SbVSe4, two-dimensional (2D) nanosheet, uniaxial ΔL/L0 = +0.8% along the in-plane direction orthogonal to a shortest lattice vector by PBE => electronic density of states near the Fermi level (within about 0.2 eV) 0.569 states/eV per atom, largest on-site spin moment 0.867 Bohr magnetons
wurtzite AlN [P63mc, no. 186] by r2SCAN+rVV10 (remark: without LO-TO splitting) => highest-frequency Γ mode without LO–TO splitting 747 cm-1; vs expt.: AlN (F-43m): highest zone-centre phonon = 646 cm⁻¹ (film, infrared spectroscopic ellipsometry)
PbCdSSe [P4/mmm] by r2SCAN => electronic density of states near the Fermi level (within about 0.2 eV) 0.116 states/eV per atom
CoCuC2 [Amm2, no. 38] by PBEsol => magnetic moment per atom 0.00 μB/atom
alpha-quartz SiO2 [P3121, no. 152] by BKS (force field) (remark: without LO-TO splitting) => highest-frequency Γ mode without LO–TO splitting 1228 cm-1; vs expt.: highest zone-centre phonon = 1157 cm⁻¹ (1.5 K, infrared reflectivity fit)
AlB2-type TiB2 [P6/mmm] by PBEsol => electronic density of states near the Fermi level (within about 0.2 eV) 0.126 states/eV per atom
Mn2SbBi [P-6m2, no. 187] by PBE => ΔEf 0.08 eV/atom
CsSc3Au2Te6 [C2/m, no. 12], uniaxial [010] strain of +1.5%, laterally clamped by LDA => average nearest-neighbor distance 2.864 Å, minimum first-shell coordination distance d_min of Sc 2.811 Å, longest Sc bond length in the first coordination shell 2.957 Å